First-principles data

compound	symmetry	case	theory	remark	atomic volume [A^3/atom]	expt.
α-quartz GeO2	P3221	-	rigid-ion Morse (force field)	-	16.6	volume 13.54 Å³/atom (298 K, diffraction)
Cd3STe2	Cm	at 2 GPa	DFT (r2SCAN)	-	30.5	-
fluorite-type copper dialuminide	-	-	EAM (force field)	-	17.0	CuAl2 (I4/mcm): volume 14.96 Å³/atom (diffraction)
SnSi4Ge5	Cm	+2.4% uniaxial strain along [001]	DFT-PBEsol	-	23.0	-
θ-CuGa2	-	ε_biax = -0.75% in the (001) plane	vdW-DF-cx	-	15.3	unstrained CuGa2 (P4/mmm): volume 15.59 Å³/atom (diffraction)
HfTa2C3	Immm, #71	-	SevenNet-l3i5 (machine-learned potential)	-	11.6	-
cubic SrSnO3	Pm-3m	-	DFT (r2SCAN)	-	13.3	SrSnO3 (Pnma): volume 13.13 Å³/atom (diffraction)
Ge2SiC	P3m1	-	DFT-PBE	-	16.9	-
ordered Ge1.5Si1.5N4	P-6, #174	-	PET-OMat-S+D3(BJ) (machine-learned potential)	-	11.4	-
SnPtS4	P2/m, #10	under an applied pressure of 2 GPa	PBE+D3(BJ)	-	19.0	-
Nb2CrB2	P4/mbm	-	DFT (r2SCAN)	-	11.4	-
GeSi5	P3m1, #156	-2% uniaxial deformation along [0001]	PET-OMAD-S (machine-learned potential)	-	20.2	-
In2GeSiO7	Cm, #8	ε_biax = +2.4% in the (010) plane	DFT-PBE	-	13.2	-
ordered InP0.5Sb0.5	P-4m2, #115	-	DFT (r2SCAN)	-	30.2	-
TiVMoN3	P3m1, #156	under an applied pressure of 4 GPa	PET-OMat-S (machine-learned potential)	-	9.4	-
α-quartz silicon dioxide	P3_221, #154	ε_biax = +1% in the (0001) plane	DFT-PBE	-	13.7	unstrained SiO2 (P3221): volume 12.56 Å³/atom (diffraction)
bismuth antimonide	R3m, #160	-	DFT-PBEsol	-	32.3	-
Cs4HfSnCl12	R-3m, #166	ε_biax = -1.5% in the (10-10) plane	PET-OMat-S (machine-learned potential)	-	33.9	-
ordered InTe0.5Se0.25S0.25	P3m1, #156	-	MACE-MPA-0+D3(BJ) (machine-learned potential)	-	32.0	-
monoclinic InSe	C2/m	+2.4% biaxial strain in the (001) plane	PET-MAD-S 1.6+D3(BJ) (machine-learned potential)	-	26.6	-
MoSSe	P3m1	-	GFN1-xTB (tight binding)	doubtful: it relaxed to a cell whose proportions differ from the given one's by over 8%	19.0	-
ordered Sc0.125Ga0.5Al0.375N	Pm, #6	-	DFT (r2SCAN)	-	11.4	-
In3V3N8	Pm, #6	-	DFT-PBE	-	15.0	-
SrCd2P2	P-3m1, #164	-	AM05	-	23.3	-
Sr2HfRuO6	P4/mmm, #123	-	DFT-PBEsol	-	12.8	-
MnFe3	Pm-3m, #221	-	DFT (r2SCAN)	-	12.8	-
potassium iodide	Cmcm, #63	-	DFT (r2SCAN)	-	42.1	KI (Fm-3m): volume 43.78 Å³/atom (diffraction)
PbCaHfZrO6	F-43m, #216	-	MACE-MPA-0 (machine-learned potential)	-	14.4	-
ZrTi2V2N5	Immm, #71	ε_biax = -0.5% in the (001) plane	DFT-PBE	-	9.8	-
tetragonal PTO	P4mm, #99	ε_biax = -0.75% in the (100) plane	WC	-	12.3	unstrained PbTiO3 (P4mm): volume 12.62 Å³/atom (298 K, diffraction)
ordered In0.5Ga0.5AlO3	Cm, #8	ε_biax = +1.5% in the (010) plane	PET-OMat-S (machine-learned potential)	-	11.4	-
alpha-silicon nitride	-	ε_biax = -0.8% in the (0001) plane	GFN1-xTB (tight binding)	-	11.3	unstrained Si3N4 (P31c): volume 10.49 Å³/atom (diffraction)